DFT results

NiAl5 (C2/m) by RPBE => density of states N(E) averaged over approximately EF ± 0.2 eV 0.383 states/eV per atom
ordered Ga0.5Al0.5Sb0.25As0.75 (Fmm2), shear strain of +5.4% between the [001] and [010] directions by WC => electron band mass 0.13 m0
SnSSe (P6_3mc), (0001) biaxial strain, ε = -0.75% by PBE+D3 => atomic volume 25.0 Å³ per atom
ScGa2AlO6 (R-3), ordered, space group R-3, 100% unlike pairs by SevenNet-0 (machine-learned potential) => Hill shear modulus 77.85 GPa, polycrystalline Young's modulus (Hill) 206.8 GPa, maximum zone-centre phonon frequency ω_max of the modelled cell 681.4 cm⁻¹, energy per atom referenced to the R3 atomic arrangement 10.93 meV atom⁻¹
ordered Ca0.5Sr0.5TiO3 (P4mm) by GGA-PBE => atomic volume 12.2 Å³ per atom
AsSbSeTe2, sheet by GGA-PBE => mean nearest-neighbour distance 2.902 angstrom, geometric thickness (center to center of the outermost atoms) 6.869 angstrom, a-axis lattice constant 4.097 angstrom, mean As-site bond distance (CN = 6) 2.863 angstrom
ordered NiGe0.25Si0.75 (R3), (0001) biaxial strain, ε = +1.2% by r²SCAN => atomic volume 11.7 Å³ per atom
Li2GeS3 (Cmc2_1) by rSCAN => atomic volume 20.5 Å³ per atom
HfZr2SiSe8 (R3m), at 4 gigapascals by GGA-PBEsol => atomic volume 20.0 Å³ per atom
anhydrite (CaSO4), (001) biaxial strain, ε = -0.8% by GGA-PBEsol (remark: without LO-TO splitting) => top zone-centre optical mode 1110 cm⁻¹ [experiment: unstrained CaSO4 (Cmcm): highest zone-centre phonon 1160 cm⁻¹ (Raman)]
B2 RhMg by GGA-PBE => density of states N(E) averaged over approximately EF ± 0.2 eV 0.626 states/eV per atom, ⟨vF⟩ 5.975 10⁵ m/s, direction-averaged Drude plasma frequency 6.810 eV, ρ × λ (directional average) 7.900 10⁻¹⁶ Ω m²
SrPbTiSnO6 (F-43m) by GGA-PBE => heat of formation -2.25 eV per atom
TaWMo2Se8 (P-6m2) by PBE+D3(BJ) => heat of formation -0.67 eV per atom
Ga6P5As (P3m1) by GGA-PBEsol (remark: doubtful) => average electronic part of the relative permittivity 11.07
In2BrI (Cm) by LDA => a-axis lattice constant 15.11 angstrom, lattice parameter b 4.547 angstrom, unit-cell parameter c 12.88 angstrom, mass density 5.850 g/cm3, mean nearest-neighbour distance 3.065 angstrom, ∠(a, c) of the conventional cell 122.9 °
ordered Cd0.5Zn0.5O (Pmc2_1), (010) biaxial strain, ε = +1.5% by PET-OMat-S (machine-learned potential) => strain energy Es 2.358 meV atom⁻¹, average in-plane stress (σxx + σyy)/2 (tensile > 0) 1.773 GPa
InAl6P2Sb5 (R3m) by MACE-MPA-0 (machine-learned potential) => atomic volume 27.7 Å³ per atom
MoFeB (Fmmm), (001) in-plane biaxial strain of +3%, no out-of-plane cell relaxation by GGA-PBE => calculated band-gap energy 0.00 eV
orthorhombic BaCl2 (Pnma) by GGA-PBE => atomic volume 30.4 Å³ per atom [experiment: volume 29.24 Å³/atom (diffraction)]
Mg2AuSn (F-43m) by PET-MAD-S 1.6 (machine-learned potential) => lowest zone-center optical phonon frequency (negative if imaginary) 29.59 cm⁻¹
ordered Mg0.5Zn0.5S (Cm) by r²SCAN => minimum first-shell coordination distance d_min of Zn 2.328 angstrom, largest Zn–ligand distance in the first coordination shell 2.354 angstrom
B1 PbS, (001) biaxial strain, ε = -0.75% by PET-OMat-S (machine-learned potential) => strain energy Es 1.297 meV atom⁻¹, average in-plane stress (σxx + σyy)/2 (tensile > 0) -1.048 GPa
MgI2, sheet by GGA-PBE (remark: without LO-TO splitting) => top zone-centre optical mode 298 cm⁻¹
ordered In0.75Ga0.125Al0.125N (Pm), (001) in-plane biaxial strain of -1.5%, no out-of-plane cell relaxation by GGA-PBE => strain energy Es 6.864 meV atom⁻¹, average in-plane stress (σxx + σyy)/2 (tensile > 0) -4.893 GPa
Ga3AlO6 (R3), +0.75% uniaxial strain along [0001] by GGA-PBEsol => low-frequency dielectric constant 13.9
Pt3NiV2Si2 (Pm) by GGA-PBE => magnetic moment 0.08 μB per atom
Li3In (Fm-3m), lattice parameters set to Li3Cd values by LDA => calculated band-gap energy 0.00 eV
ordered In0.5Ga0.5As (Fdd2) by LDA => calculated band-gap energy 0.00 eV [experiment: In0.5Ga0.5As (alloy): band gap 0.8 eV (polycrystal, 100 K, direct, n = 5e16 to 2.5e18 cm-3, photoconductivity)]
ErS (Fm-3m), +2.4% uniaxial strain along [001] by GGA-PBE (remark: not the ground state) => atomic volume 22.1 Å³ per atom [experiment: unstrained ErS (Fm-3m): volume 20.15 Å³/atom (diffraction)]
Ba3ZrTi2O9 (P4/mmm), (100) biaxial strain, ε = -1.5% by GGA-PBEsol => electron band mass 0.63 m0
Ti2TaAl3 (Pmmm), +3% biaxial strain in the (100) plane, other dimensions held by GGA-PBEsol => mean nearest-neighbour distance 2.810 angstrom, minimum first-shell coordination distance d_min of Ta 2.810 angstrom, largest Ta–ligand distance in the first coordination shell 2.897 angstrom
TaNb3As2P2 (Pmm2), +2.4% uniaxial strain along [001] by AM05 => density of states N(E) averaged over approximately EF ± 0.2 eV 0.178 states/eV per atom, strain energy Es 5.423 meV atom⁻¹, σ (uniaxial, tension positive) 4.367 GPa